Computed values

We ran r²SCAN+D4 on the GaAlP2(11-20) surface (No. 156) (11.7-Å-thick slab) and found that its γ_surf is 1.0 J/m².

We ran LDA on FePt4Ni3 (No. 115) and found that its a is 3.683 angstrom and its c lattice constant is 7.519 angstrom.

When monoclinic indium digermanate is calculated with PBEsol, the a is 6.623 angstrom, the unit cell dimension b is 8.906 angstrom, the c lattice constant is 4.983 angstrom, the D_calc is 5.621 g/cm3, the avg. NN distance r_NN is 1.836 angstrom and the angle β between the conventional lattice vectors a and c is 101.8 degrees. As measured, it has a = 6.647, b = 8.773, c = 4.918 Å (300 K, X-ray diffraction, on the paper's own axes).

When a V_Fe^× center in FeCoNi (No. 156) (27-atom supercell at +1.5% equibiaxial strain parallel to (0001), pure elements as reservoirs) is calculated with PET-OMat-S (machine-learned potential), the E_form is 1.6 eV.